Computed values

Crystal & Symmetry & System & lab value & Method & Remark & Result \\
\hline
tetragonal Ta$_{4}$NiAl & I422, #97 & - & - & EAM (force field) & - & volume per atom 16.7 A^3/atom \\
LaAuCuGa & R3m & - & - & PBEsol & - & E$_{f}$ -0.48 eV per atom \\
BaNbBiO6 & P312 & - & - & r2SCAN & - & min. optical phonon freq. at Γ (imag. as negative) 48.42 cm⁻¹; mean high-frequency relative permittivity 4.342; mean long-wavelength refractive index 2.084 \\
tetragonal Na$_{2}$WO$_{4}$ & I-42m, #121 & - & Na2WO4 (Fd-3m): volume 13.59 Å³/atom (298 K, diffraction) & HSE12 & - & volume per atom 19.1 A^3/atom \\
tetragonal MoIr$_{2}$Al & P4/mmm, #123 & - & - & AM05 & without LO-TO splitting & highest phonon wavenumber at q = 0 (without LO–TO splitting) 377 cm⁻¹ \\
HfZrTiN3 & P3m1 & - & - & PBEsol & - & theoretical bandgap 0.00 eV \\
rhombohedral KCe$_{2}$FeO$_{6}$ & R-3, #148 & - & - & r2SCAN & without LO-TO splitting & highest phonon wavenumber at q = 0 (without LO–TO splitting) 591 cm⁻¹ \\
orthorhombic ordered FrMnBr$_{2.5}$Cl$_{0.5}$ & Amm2, #38 & - & - & r2SCAN+rVV10 & not the ground state & E$_{f}$ -1.83 eV per atom \\
tetragonal BeGaAlSe$_{4}$ & I-4, #82 & - & - & r2SCAN & - & hole effective mass (harmonic mean over directions) 0.447 mₑ \\
hexagonal Si$_{3}$N & P6$_{3}$22, #182 & - & - & PBEsol & - & E$_{f}$ 0.59 eV per atom \\
FeGa2O4 & P-3m1 & - & - & HSE06 & doubtful: it includes the strain energy of another functional's geometry & E$_{f}$ -1.75 eV per atom \\
Lu3GaO6 & Cmc21 & at 12 GPa & - & CHGNet 0.3.0+D3(BJ) (machine-learned potential) & - & volume per atom 11.6 A^3/atom \\
cubic ordered InAs$_{0.25}$P$_{0.75}$ & Pm-3m, #221 & uniaxial strain ε = -1% along [110] & - & r2SCAN & - & density of states N(E) averaged over approximately E$_{F}$ ± 0.2 eV 0.560 states/eV per atom; total energy per atom referenced to zero strain 0.585 meV atom⁻¹; applied uniaxial stress (σ > 0 for tension) -0.954 GPa \\
tetragonal Hf$_{3}$SnO$_{8}$ & I-42m, #121 & biaxially strained by +3.6% in the (001) plane & - & r2SCAN+D3(BJ)-ATM & without LO-TO splitting & highest phonon wavenumber at q = 0 (without LO–TO splitting) 675 cm⁻¹ \\
rhombohedral Nb$_{2}$Si$_{3}$C$_{5}$ & R3m, #160 & - & - & PBEsol & - & density of states N(E) averaged over approximately E$_{F}$ ± 0.2 eV 0.431 states/eV per atom \\
orthorhombic La$_{3}$P$_{2}$Se & Immm, #71 & - & - & r2SCAN & - & E$_{f}$ -2.04 eV per atom \\
CsKPH & P3m1 & - & - & MACE-MPA-0 (machine-learned potential) & without LO-TO splitting & highest phonon wavenumber at q = 0 (without LO–TO splitting) 2097 cm⁻¹ \\
orthorhombic SrEuAu$_{2}$P$_{2}$ & Imm2, #44 & - & - & PBEsol & - & ρ$_{calc}$ 8.849 g/cm3; mean distance to the closest neighbouring atom 2.694 angstrom; unit-cell parameter a 4.262 angstrom; length of lattice vector b 16.56 angstrom; c 7.399 angstrom; average Eu-site bond length (12 nearest neighbors) 3.210 angstrom \\
cubic WSTe & F-43m, #216 & - & - & HSE06 & - & volume per atom 22.3 A^3/atom \\
MnP-type PdSi & - & biaxially strained by -3% in the (001) plane & unstrained PdSi (Pnma): volume 14.65 Å³/atom (diffraction) & r2SCAN+SOC & - & volume per atom 14.3 A^3/atom \\
tetragonal Na$_{2}$SCl$_{4}$IBr & I4, #79 & - & - & PET-MAD-S 1.6 (machine-learned potential) & without LO-TO splitting & highest phonon wavenumber at q = 0 (without LO–TO splitting) 284 cm⁻¹ \\
tetragonal ordered In$_{0.5}$Al$_{0.5}$P$_{0.25}$As$_{0.75}$ & P-4m2, #115 & biaxially strained by -1% in the (110) plane & - & r2SCAN & without LO-TO splitting & highest phonon wavenumber at q = 0 (without LO–TO splitting) 376 cm⁻¹ \\
monoclinic Na$_{2}$Al$_{2}$P$_{2}$S & C2/m, #12 & - & - & PET-OMat-S (machine-learned potential) & - & E$_{f}$ -0.75 eV per atom \\
SnSi3CGe3 & Pmm2 & - & - & PBEsol & without LO-TO splitting & highest phonon wavenumber at q = 0 (without LO–TO splitting) 716 cm⁻¹ \\
PtO2 & R-3m & - & - & LDA+U & - & min. optical phonon freq. at Γ (imag. as negative) 526.4 cm⁻¹ \\
hexagonal Hf$_{4}$AuSiC$_{2}$ & P-6m2, #187 & - & - & HSE06 & - & density of states N(E) averaged over approximately E$_{F}$ ± 0.2 eV 0.398 states/eV per atom \\
orthorhombic ordered Hf$_{0.5}$Ti$_{0.5}$Ge$_{2}$ & Amm2, #38 & - & - & PBEsol & - & min. optical phonon freq. at Γ (imag. as negative) 92.84 cm⁻¹ \\
monoclinic Zn$_{5}$CdTe$_{5}$Se & Cm, #8 & - & - & PET-MAD-S 1.6 (machine-learned potential) & - & E$_{f}$ -0.61 eV per atom \\
tetragonal Sc$_{2}$Ag$_{3}$ & I4/mmm, #139 & at p = 10 GPa & - & r2SCAN & - & unit-cell parameter a 3.396 angstrom; c 15.21 angstrom; ρ$_{calc}$ 7.827 g/cm3; mean distance to the closest neighbouring atom 2.827 angstrom; distance from scandium to the closest atom in its first coordination shell 2.815 angstrom; longest center-to-vertex distance in the Sc coordination polyhedron 3.396 angstrom \\
Li4AgCl5 & R3m & -2% uniaxial strain along [1-100] & - & r2SCAN & - & volume per atom 21.4 A^3/atom \\
monoclinic Sc$_{2}$GeSe$_{4}$ & C2/m, #12 & - & - & PBEsol & - & ρ$_{calc}$ 4.803 g/cm3; mean distance to the closest neighbouring atom 2.662 angstrom; unit-cell parameter a 14.41 angstrom; length of lattice vector b 3.836 angstrom; c 6.645 angstrom; conventional unit-cell parameter β 115.8 degrees \\
orthorhombic NbPd$_{2}$ & Immm, #71 & - & - & PBEsol & - & electrical resistivity at 300 K 10.9 uOhm cm \\